First-principles data

According to PET-OMat-S (machine-learned potential), Mn5Fe4Rh [P4/mmm] has a volume per atom of 11.6 Å^3/atom.
At the r2SCAN meta-GGA level, NiPd2RuSi4 [Pm, No. 6] shows a lattice parameter a of 5.569 Å, a lattice parameter b of 3.149 Å, a c-axis length of 6.247 Å, a theoretical density of 7.352 g/cm3, an average nearest-neighbor distance of 2.380 Å and a ∠(a, c) of the conventional cell of 90.27 degrees.
According to r²SCAN+D3(BJ), GeSe3Ti [R-3, No. 148] has a D(E) averaged from about 0.2 eV below to about 0.2 eV above EF of 0.556 states/eV per atom and a spin polarisation of the electronic states near the Fermi level of 68.92 %.
According to r²SCAN+rVV10, SrPbGeSe4 [Ama2] (+3.6% shear strain between [100] and [010]) has a strong optical absorption onset E_onset at 10 μm⁻¹ of 2.384 eV, a reflectance R at λ = 589 nm of 30.97 %, an index of refraction at 589 nm of 3.503, a k (589 nm) of 0.145, an index of refraction at 193 nm of 1.799 and a k (193 nm) of 2.009.
At the r2SCAN meta-GGA level, Se2Sn2TiZr [P4mm, No. 99] (P = 3 GPa) shows a volume per atom of 20.6 Å^3/atom.
According to r²SCAN+D3(BJ), HSScSe [Cmc21, No. 36] (biaxially strained by +1% in the (010) plane) has a strong optical absorption onset E_onset at 10 μm⁻¹ of 2.501 eV, a reflectance R at λ = 589 nm of 23.45 %, an index of refraction at 589 nm of 2.869, a k (589 nm) of 0.152, an index of refraction at 193 nm of 1.622 and a k (193 nm) of 1.112.
At the r2SCAN meta-GGA level, NbTiZn4 [F-43m, No. 216] (biaxially strained by -3% in the (001) plane) shows a D(E) averaged from about 0.2 eV below to about 0.2 eV above EF of 0.944 states/eV per atom, an E_strain of 24.66 meV atom⁻¹ and a ⟨σ∥⟩ (tension positive) of -9.054 GPa.
According to r2SCAN meta-GGA, chalcopyrite AgAlSe2 [I-42d] has a volume per atom of 24.6 Å^3/atom. In the lab, it shows a volume of 23.83 Å³/atom (diffraction).
According to HSE06 hybrid DFT, hcp aluminum (+3.6% [0001]/[11-20] shear strain) has a D(E) averaged from about 0.2 eV below to about 0.2 eV above EF of 0.355 states/eV per atom and a mean magnitude of the group velocity on the Fermi surface of 16.45 10⁵ m/s.
According to DFT (PBEsol), Na5NpO6 [C2/m, No. 12] (biaxially strained by +0.75% in the (100) plane) has a hole effective mass mh* harmonically averaged over directions of 3.197 m₀, an E_strain of 0.531 meV atom⁻¹ and a ⟨σ∥⟩ (tension positive) of 0.880 GPa.
According to SCAN+rVV10, GaAlS2 [P-6m2] has a calculated minimum direct energy gap of 2.496 eV.
At the HSE06 hybrid DFT level, Hg3Se4Zn [Amm2, No. 38] shows a calculated energy gap of 0.30 eV.
According to revTPSS, PbCa2CuSi2O8 [P-3m1] (on the lattice of BaCa2CuSi2O8) has a D(E) averaged from about 0.4 eV below to about 0.4 eV above EF of 0.181 states/eV per atom, a spin polarisation of the electronic states near the Fermi level of -99.70 % and a largest atomic spin magnetic moment of 0.713 μB.
According to DFT (PBEsol), BaO6RuSb [P312, No. 149] has a calculated energy gap of 0.00 eV.
According to DFT (PBEsol), AlGaInSb3 [Cm, No. 8] (uniaxial strain ε = +1.5% along [001]) (remark: without LO-TO splitting) has a highest optical phonon frequency at Γ of 305 1/cm.
At the r2SCAN meta-GGA level, RbNa2TcO4 [I-4] (remark: doubtful: two programs disagree under PBEsol) shows a formation energy from the elements of -1.71 eV per atom.
At the r²SCAN+D4 level, Al7As2PSb4 [R3m, No. 160] shows a volume per atom of 25.9 Å^3/atom.
According to Stillinger-Weber (force field), Hg4SSe3 [P3m1, No. 156] has a Hill-averaged shear modulus GH of 20.01 GPa, a VRH Young's modulus of 53.58 GPa, an elastic stiffness coefficient c11 of 83.81 GPa, an elastic stiffness coefficient c12 of 43.51 GPa, an elastic stiffness coefficient c13 of 39.15 GPa and an elastic stiffness coefficient c33 of 87.49 GPa.
At the DFT (PBEsol) level, Co4Cr3Fe [I4/mmm, No. 139] (biaxially strained by -1.5% in the (001) plane) (remark: doubtful) shows a D(E) averaged from about 0.4 eV below to about 0.4 eV above EF of 1.113 states/eV per atom, a largest atomic spin magnetic moment of 1.485 μB, an E_strain of 5.683 meV atom⁻¹, a ⟨σ∥⟩ (tension positive) of -5.809 GPa and a spin polarisation of the electronic states near the Fermi level of -0.97 %.
At the PBEsol+SOC level, MgS2V [C2/m, No. 12] shows a largest atomic spin magnetic moment of 2.300 μB and a maximum absolute site-resolved orbital moment m_orb of 0.033 μB.
At the MACE-MPA-0 (machine-learned potential) level, CoNi2Ga [P4/mmm] shows an elastic stiffness coefficient c44 of 108.1 GPa and a Poisson's ratio νH in the Hill approximation of 0.306.
According to r2SCAN meta-GGA, Cd2Hg2MgTe5 [Imm2, No. 44] has a volume per atom of 35.1 Å^3/atom.
According to AM05, Ca2TeF2 [P-3m1] has a calculated energy gap of 1.70 eV.
According to r2SCAN meta-GGA, AsK5LiSb [R3m, No. 160] has a me* of 0.18 m₀.
At the DFT (PBEsol) level, Fe6InSb [P4/mmm, No. 123] (remark: without LO-TO splitting) shows a highest optical phonon frequency at Γ of 266 1/cm.
According to HISS, CoMn7 [R-3m, No. 166] has a D(E) averaged from about 0.2 eV below to about 0.2 eV above EF of 0.485 states/eV per atom, a spin polarisation of the electronic states near the Fermi level of -48.35 % and a largest atomic spin magnetic moment of 4.416 μB.
According to DD-r²SCANH, ZnMgSe2 [Pmc21] has a calculated energy gap of 3.48 eV.
At the DFT (PBEsol) level, C15 Au2Pb (biaxially strained by -1.5% in the (001) plane) (remark: without LO-TO splitting) shows a highest optical phonon frequency at Γ of 190 1/cm.
According to r2SCAN meta-GGA, Ca2CuGaTe4 [I-42m, No. 121] has a volume per atom of 35.1 Å^3/atom.
At the HSE06+D3(BJ) level, C10H12N2O8S2 [P-1] (at 1.5 GPa) (remark: doubtful: the cell isn't fully relaxed) shows a calculated energy gap of 5.05 eV.
At the SOGGA level, Al4C2SSe [I-4, No. 82] shows a B0 of 113 GPa.
According to r2SCAN meta-GGA, AgBiSb2Te4 [Pmmm, No. 47] has a volume per atom of 30.5 Å^3/atom.